DFT results

We ran DFT-HSE06 on Cd3 O7 Ti2 (Cmc2_1) and found that its mean atomic volume is 11.6 A^3/atom.

When C1 Y3 (Immm) is calculated with optB86b-vdW, the mean atomic volume is 24.9 A^3/atom.

We ran DFT-r2SCAN on As3 Ir1 O9 (C2/c) and found that its mean atomic volume is 13.9 A^3/atom.

When ordered CdTe0.75S0.25 (R3m) is calculated with DFT-HSE06, the mean atomic volume is 32.7 A^3/atom.

When Cu3TaTe2Se2 (Cmm2) is calculated with r²SCAN+rVV10, the mean atomic volume is 23.9 A^3/atom.

When Bi1 Ca1 O5 Ta1 (P2_1) is calculated with r²SCANh, the mean atomic volume is 13.9 A^3/atom.

When ordered CaSiSb1.5P0.5 (C2) is calculated with r²SCANh, the mean atomic volume is 28.4 A^3/atom.

When Mg4Nb2O9 (P-3c1) is measured, the volume is 10.79 Å³/atom (diffraction). We ran r²SCAN+rVV10 on corundum-type Mg4Nb2O9 and found that its mean atomic volume is 10.7 A^3/atom.

When C2 Ca1 Cd1 O6 (R-3) is calculated with DFT-r2SCAN, the mean atomic volume is 11.9 A^3/atom.

When ordered Mg0.75Zn0.25Se (Pmn2_1) is calculated with r²SCAN+rVV10, the mean atomic volume is 25.1 A^3/atom.

We ran DFT-r2SCAN on α-Ge3N4 and found that its mean atomic volume is 12.4 A^3/atom.

In experiments on TiB (Pnma), the volume is 10.67 Å³/atom (diffraction). We ran DFT-r2SCAN on B27-TiB and found that its mean atomic volume is 10.6 A^3/atom.

We ran DFT-r2SCAN on Co3P (I-4) and found that its mean atomic volume is 10.6 A^3/atom.

We ran DFT-r2SCAN on Cu1 P3 Sr2 Zn2 (P6_3/mmc) and found that its mean atomic volume is 20.5 A^3/atom.

When Zn7Al (P-6m2) is calculated with r²SCAN+rVV10, the mean atomic volume is 14.5 A^3/atom.

When Ba2 Si1 (Pnma) is calculated with DFT-HSE06, the mean atomic volume is 38.6 A^3/atom.